Computed values

At the MACE-MPA-0 (machine-learned potential) level, half-Heusler ZrPdSn (+0.75% biaxial strain in the (111) plane) shows an average volume per atom of 22 A^3/atom. Experimentally, unstrained ZrPdSn (F-43m) has a volume of 21.05 Å³/atom (diffraction).
According to PET-OMat-S (machine-learned potential), hafnium tungsten vanadium nitride (HfW₂VN₂) (P4mm) (at 8 GPa) has an average volume per atom of 12 A^3/atom.